Simulation summary

With LDA, we obtain for ordered Sn0.875Ge0.125O (Cm) a calculated direct band gap of 1.426 eV.
With TASK, we obtain for zinc-blende ZnS (F-43m) (-2% uniaxial strain parallel to [111]) a calculated direct band gap of 3.826 eV. When unstrained ZnS (zincblende, F-43m) is measured, the band gap is 3.66 eV (300 K).
Calculations on 2H-WSe2 (P63/mmc) (-1% biaxial strain in the (0001) plane) with LDA yield a calculated direct band gap of 1.754 eV. In the lab, WSe2 (P63/mmc) shows a smallest direct gap of 1.69 eV (as the energy of the A exciton, extrapolated to 0 K, by reflectance contrast spectroscopy, on a flake 20 nm thick).
Calculations on Cr2S3 (R-3) with HSE06 yield a calculated direct band gap of 1.269 eV and a largest on-site spin moment of 2.606 μ_B. In experiments on Cr2S3 (R-3), the band gap is 0.98 eV (powder, UV-Vis absorption) and the ordered moment is 1.36 μB (β, for Cr, 4.2 K, Cr II site).